{"formula": "Hg1 Pb2 Se1 Te2", "sg": "P3m1, trigonal", "xc": "rSCAN", "remark": "doubtful: it includes the strain energy of another functional's geometry", "ΔHf [eV per atom]": -0.29}
{"formula": "SbAlP2", "sg": "Cm", "xc": "PBE", "remark": "doubtful: it includes the strain energy of another functional's geometry", "ΔHf [eV per atom]": -0.14}
{"formula": "Ag1 Co1 Y2", "sg": "P4/mmm, tetragonal", "xc": "optB88-vdW", "ΔHf [eV per atom]": -0.31}
{"formula": "S3 Se3 Sn2 Zr1", "sg": "Cm, monoclinic", "xc": "optB88-vdW", "ΔHf [eV per atom]": -0.73}
{"formula": "O4 Ta1 Y1", "sg": "P-4m2, tetragonal", "xc": "r2SCAN", "remark": "doubtful: it includes the strain energy of another functional's geometry", "ΔHf [eV per atom]": -3.32, "experimental value": "O4 Ta1 Y1 (M' monoclinic, P2/c): formation enthalpy -2067 kJ/mol, or -3.571 eV/atom (powder, 298 K, oxide melt solution calorimetry with literature oxide enthalpies)"}
{"formula": "C1 Nb1", "sg": "P6_3mc, hexagonal", "xc": "r2SCAN", "ΔHf [eV per atom]": -0.16, "experimental value": "C1 Nb1 (cubic, Fm-3m): formation enthalpy -138.1 kJ/mol, or -0.7157 eV/atom (298 K)"}
{"formula": "RbMgBO3", "sg": "P63/mmc", "xc": "MACE-MPA-0 (machine-learned potential)", "ΔHf [eV per atom]": -2.39}
{"formula": "C1 Ge1 Sn2", "sg": "P3m1, trigonal", "xc": "PET-MAD-S 1.6 (machine-learned potential)", "remark": "doubtful: it includes the strain energy of another functional's geometry", "ΔHf [eV per atom]": 0.69}
{"formula": "C1 Mo1 V1", "sg": "I-4m2, tetragonal", "xc": "PET-OMat-S (machine-learned potential)", "ΔHf [eV per atom]": -0.24}
{"formula": "AlBa2NbO6", "sg": "P4/mmm", "xc": "MACE-MPA-0 (machine-learned potential)", "ΔHf [eV per atom]": -2.96}
{"formula": "C4 Hf2 Nb1 Ta1", "sg": "C2/m, monoclinic", "xc": "MACE-MPA-0 (machine-learned potential)", "ΔHf [eV per atom]": -0.86}
{"formula": "Bi2 Te3", "sg": "R-3m, rhombohedral", "xc": "PET-OMat-S (machine-learned potential)", "remark": "doubtful: it includes the strain energy of another functional's geometry", "ΔHf [eV per atom]": -0.21, "experimental value": "formation enthalpy -79.21 kJ/mol (powder, 298 K, EMF of concentration cells)"}